DFT results

compound, symmetry, system, theory, remark, result, measured
Mg4Pt2PdIn, R-3m, -, r²SCAN+rVV10+SOC, -, calculated VBM–CBM gap 0.00 eV, -
monoclinic ZnV2O6 (zinc metavanadate), C2, "-3% [100] uniaxial strain, lateral dimensions fixed", DD-r²SCANH, -, calculated direct band gap 4.810 eV, "unstrained ZnV2O6 (C2/m): smallest direct gap = 2.6 eV (powder, diffuse reflectance)"
orthorhombic Ni4Pt3Ru, Pmm2, -, MACE-MPA-0 (machine-learned potential), -, incompressibility 231 GPa, -
rhombohedral AsGa2O7PZn, R3, -, SevenNet-0+D3(BJ) (machine-learned potential), without LO-TO splitting, top zone-centre optical mode 890 cm⁻¹, -
CrRu8, I4/mmm, -, GAM, -, volume per atom 13.5 Å³ per atom, -
orthorhombic NiO8Sb2Ti, Cmmm, -, LDA, -, magnetization M 0.17 Bohr magnetons per atom, -
LiNbRhTl, F-43m, -, HSE06, -, volume per atom 15.8 Å³ per atom, -
monoclinic C6H6O4, P21, under 1 GPa, optB88-vdW, doubtful, directionally averaged hole effective mass (harmonic mean) 3.179 m_e, -
orthorhombic CeSi (cerium monosilicide), Pnma, "+1.6% [010] uniaxial strain, lateral dimensions fixed", PBEsol, -, magnetization M 0.28 Bohr magnetons per atom, "unstrained CeSi (orthorhombic FeB-type, Pnma): saturation moment per atom = 0.875 μB (single crystal)"
cubic CoRh7, Fm-3m, -, PBEsol, not the ground state, average DOS within approximately ±0.2 eV of the Fermi level 1.351 states/eV per atom; electron spin polarization in an energy window around EF 4.37 %; shear modulus (VRH average) 163.6 GPa; E_Hill 410.6 GPa; C11 433.6 GPa; C12 201.3 GPa, -
C16H10O4S10, P-1, at 1 GPa, HSE06+D3(BJ), doubtful: the cell isn't fully relaxed, frequency of the lowest Γ-point optical mode (negative values denote imaginary frequencies) 33.31 cm⁻¹, -
tetragonal CuGe8Hf4Ni3, I-42m, -, PBEsol, -, ΔEf -0.55 eV atom⁻¹, -